According to MACE-MPA-0 (machine-learned potential), monoclinic AuNaP₂ in Cm has an atomic volume of 24 Å³ per atom.
According to MACE-MPA-0 (machine-learned potential), monoclinic Al₃Ti₆C₂N in Cm (+1.2% equibiaxial strain in (010)) has an atomic volume of 14 Å³ per atom.
At the r²SCAN+D3(BJ) level, BeZn3At8 in C2 shows an atomic volume of 40 Å³ per atom.
According to HSE06 hybrid DFT, orthorhombic ZnSbP in I2₁2₁2₁ has an atomic volume of 23 Å³ per atom.
At the r2SCAN meta-GGA level, AgAlSiS4 in I-4 (+1% biaxial strain in the (001) plane) shows an atomic volume of 22 Å³ per atom.
When unstrained GaAs (F-43m) is measured, the volume is 22.59 Å³/atom (diffraction). According to Tersoff (force field), zinc-blende GaAs in F-43m (+2% biaxial strain in the (110) plane) has an atomic volume of 23 Å³ per atom.
Measurements on unstrained GeS2 (I-42d) find a volume of 22.88 Å³/atom (diffraction). At the rev-vdW-DF2 level, tetragonal GeS₂ in I4̄2d (+2.4% equibiaxial strain in (110)) (remark: doubtful: it relaxed to a cell whose proportions differ from the given one's by over 8%) shows an atomic volume of 24 Å³ per atom.
According to r²SCAN+D3(BJ), Rb3SeF in Pm-3m has an atomic volume of 30 Å³ per atom.
At the r2SCAN meta-GGA level, tetragonal InAlCu₂Se₄ in I4̄ shows an atomic volume of 23 Å³ per atom.
According to TM, tetragonal FeW₅ in P4/mmm has an atomic volume of 15 Å³ per atom.
At the DFT (PBEsol) level, tetragonal RhMnCaP₂ in I4̄m2 (-0.5% uniaxial deformation along [100]) shows an atomic volume of 15 Å³ per atom.
At the HSE06 hybrid DFT level, rhombohedral GaCo₃Sc₂ in R3̄m shows an atomic volume of 14 Å³ per atom.
According to DFT (PBEsol), monoclinic Sr₂SbSnP in P2₁/m has an atomic volume of 32 Å³ per atom.
At the BEEF-vdW level, PdAg in P-6m2 shows an atomic volume of 17 Å³ per atom.
According to DFT (PBEsol), monoclinic TlNa₂KBrCl₃ in Pm has an atomic volume of 27 Å³ per atom.
According to r2SCAN meta-GGA, orthorhombic Ta₂BaO₆ in Pbam has an atomic volume of 14 Å³ per atom.